Rb$_2$CdSe$_2$O$_6$ in R-3m, #166; DFT-r2SCAN; atomic volume: 17.2 Å³/atom [measured: volume 17.07 Å³/atom (298 K, diffraction)]
La2ScGaO6 in Fm-3m; MACE-MPA-0 (machine-learned potential); incompressibility: 175 GPa
MnFeAs in P-62m, #189, +1.5% equibiaxial strain in (10-10); DFT-PBE; atomic volume: 13.2 Å³/atom [measured: unstrained MnFeAs (P-62m): volume 13.38 Å³/atom (diffraction)]
CsCl-type TiZn; MACE-MPA-0 (machine-learned potential); incompressibility: 107 GPa
Fe$_2$Ge$_3$ in P-4c2, #116, with the lattice vectors of Ru$_2$Ge$_3$; DFT-r2SCAN; ⟨d$_{NN}$⟩: 2.424 angstrom; average distance from the Fe site to its first coordination shell: 2.521 angstrom
CdMgV$_4$O$_8$ in F-43m, #216; SevenNet-l3i5 (machine-learned potential) (remark: without LO-TO splitting); highest Γ-point phonon frequency: 629 cm-1
Zr$_2$Ag in Cmmm, #65; DFT-PBE; enthalpy of formation: 0.04 eV/atom
ZrSn$_2$S$_6$ in C2/m, #12; rev-vdW-DF2; atomic volume: 23.0 Å³/atom